Calculated properties

When ZrTi4Co in C2/m is calculated with r²SCAN, the maximum local spin magnetic moment μ<sub>spin</sub> within a sphere is 1.35 μ_B. We ran r²SCAN on trigonal K<sub>2</sub>IrF<sub>6</sub> in P-3m1, trigonal and found that its maximum local spin magnetic moment μ<sub>spin</sub> within a sphere is 0.52 μ_B. When monoclinic Ca<sub>4</sub>FeO<sub>5</sub> in C2/m, monoclinic is calculated with r2SCAN+U, the maximum local spin magnetic moment μ<sub>spin</sub> within a sphere is 3.48 μ_B. When tetragonal Cr<sub>3</sub>Pd<sub>12</sub>Au in P4/mmm, tetragonal is calculated with r²SCAN, the maximum local spin magnetic moment μ<sub>spin</sub> within a sphere is 3.44 μ_B. We ran r²SCAN on C15 Laves phase CeMg<sub>2</sub> in Fd-3m, cubic and found that its maximum local spin magnetic moment μ<sub>spin</sub> within a sphere is 1.18 μ_B. We ran r²SCAN on orthorhombic Gd<sub>3</sub>Cu<sub>4</sub>Sn<sub>4</sub> in Immm, orthorhombic and found that its maximum local spin magnetic moment μ<sub>spin</sub> within a sphere is 7.13 μ_B. We ran r²SCAN on CaCoHf2N4 in Cmcm and found that its maximum local spin magnetic moment μ<sub>spin</sub> within a sphere is 1.85 μ_B. When monoclinic Cu<sub>2</sub>(AsO<sub>4</sub>)Cl in P2<sub>1</sub>/m, monoclinic is calculated with r2SCAN+U, the maximum local spin magnetic moment μ<sub>spin</sub> within a sphere is 0.72 μ_B and the ΔE (lowest non-altermagnetic order minus lowest altermagnetic order) is -9.2 meV per magnetic atom. When hexagonal YbFe<sub>2</sub> in P6<sub>3</sub>/mmc, hexagonal is calculated with r²SCAN, the maximum local spin magnetic moment μ<sub>spin</sub> within a sphere is 2.76 μ_B and the ΔE (lowest non-altermagnetic order minus lowest altermagnetic order) is -128 meV per magnetic atom. We ran r²SCAN on orthorhombic Sc<sub>6</sub>MnPt<sub>5</sub> in Immm, orthorhombic and found that its maximum local spin magnetic moment μ<sub>spin</sub> within a sphere is 4.14 μ_B. Experimentally, LaMn2Si2 (I4/mmm) has an ordered moment of 2.74 μB (for Mn, 4.2 K, neutron powder diffraction). We ran r²SCAN on tetragonal LaMn<sub>2</sub>Si<sub>2</sub> in I4/mmm, tetragonal and found that its maximum local spin magnetic moment μ<sub>spin</sub> within a sphere is 3.53 μ_B. We ran r²SCAN on Y12Co5Sn in Immm and found that its maximum local spin magnetic moment μ<sub>spin</sub> within a sphere is 1.51 μ_B. When monoclinic NaTlOsCl<sub>6</sub> in C2, monoclinic is calculated with r2SCAN+rVV10, the maximum local spin magnetic moment μ<sub>spin</sub> within a sphere is 1.17 μ_B. We ran r²SCAN on monoclinic Cr<sub>2</sub>VS<sub>4</sub> in C2/m, monoclinic and found that its maximum local spin magnetic moment μ<sub>spin</sub> within a sphere is 2.61 μ_B. We ran r²SCAN on orthorhombic Ta<sub>2</sub>FeB<sub>2</sub> in Cmmm, orthorhombic and found that its maximum local spin magnetic moment μ<sub>spin</sub> within a sphere is 2.17 μ_B. In the lab, MnC4N6 (Pnnm) shows an ordered moment of 4.61 μB (for Mn, neutron powder diffraction). When manganese dicyanamide (MnC4N6) is calculated with r²SCAN, the maximum local spin magnetic moment μ<sub>spin</sub> within a sphere is 4.17 μ_B, the average spin splitting within 1 eV below the valence band maximum is 0.014 eV, the average spin splitting within 1 eV above the conduction band minimum is 0.021 eV and the ΔE (lowest non-altermagnetic order minus lowest altermagnetic order) is 4.6 meV per magnetic atom.